Computed values

Crystal & Space group & Case & Functional & Remark & Result & measured \\
\hline
Fe1 Ga1 & Pm-3m, cubic & - & WC & - & density of electronic states g(E) within roughly 0.4 eV on either side of the Fermi level 1.089 states/eV per atom; electron spin polarization in an energy window around E_F -63.25 %; largest on-site spin moment 0.771 μ_B & - \\
B2 Co3 Ga2 & Cmmm, orthorhombic & - & MACE-MPA-0 (machine-learned potential) & without LO-TO splitting & top zone-centre optical mode 788 cm⁻¹ & - \\
Hg8SeTe7 & Pmm2 & +2.4% biaxial strain in the (001) plane, other dimensions held & PBEsol & - & strain energy per atom 10.21 meV atom⁻¹; mean biaxial stress (tension positive) 1.930 GPa & - \\
Cu1 Hf2 Ir1 Ti2 & P4/mmm, tetragonal & (001) biaxial strain, ε_∥ = -3.6%, ε_⊥ = 0 & PBEsol & - & density of electronic states g(E) within roughly 0.2 eV on either side of the Fermi level 0.465 states/eV per atom; strain energy per atom 54.64 meV atom⁻¹; mean biaxial stress (tension positive) -15.20 GPa & - \\
Co4 Ga1 Ru3 & P4/mmm, tetragonal & - & MACE-MPA-0 (machine-learned potential) & - & enthalpy of formation 0.1 eV atom⁻¹ & - \\
Cd1 Hf1 Mg1 Zn1 & Pmmm, orthorhombic & - & PBEsol & - & average volume per atom 19 A^3/atom & - \\
O6 S1 Sr1 Zr1 & P312, trigonal & - & PET-OMat-S (machine-learned potential) & without LO-TO splitting & top zone-centre optical mode 722 cm⁻¹ & - \\
B2 C2 Lu1 & P4/mbm, tetragonal & - & PBEsol & - & average volume per atom 10 A^3/atom & volume 9.76 Å³/atom (diffraction) \\
Co4 Mo1 Rh1 Ru1 Ta1 & Amm2, orthorhombic & - & HSE06 & - & calculated energy gap 0.0 eV & - \\
Br4 Cd2 I4 Pb1 Sn1 & P-1, triclinic & +0.75% biaxial strain parallel to (100) & r2SCAN+rVV10 & - & d_max from Sn to its first coordination shell 3.190 angstrom; relative change in the (100) interplanar spacing -0.370 % & - \\
Au3 In1 Sn3 & R-3, rhombohedral & - & HSE06 & - & calculated energy gap 0.0 eV & - \\
La2ZnSb4 & P-4m2 & on the lattice of Y2ZnSb4 & PBEsol & - & density of electronic states g(E) within roughly 0.2 eV on either side of the Fermi level 0.339 states/eV per atom & - \\
Ag1 Al4 Co1 Pt2 & Pmmm, orthorhombic & - & HSE06 & doubtful: it relaxed to a cell whose proportions differ from the given one's by over 8% & magnetic moment per atom 0.2 μB/atom & - \\
Hf3 Sn1 & P63/mmc, hexagonal & - & vdW-DF3-opt1 & doubtful: it includes the strain energy of another functional's geometry & enthalpy of formation -0.3 eV atom⁻¹ & - \\
Ge1 O4 Ti1 & I-4, tetragonal & +0.75% biaxial strain parallel to (001) & rigid-ion Morse (force field) & doubtful & average volume per atom 22 A^3/atom & - \\
Rh2 Sc1 Te2 Y1 & P-4m2, tetragonal & - & SCAN+rVV10 & - & conduction-band effective mass 0.14 m_e & - \\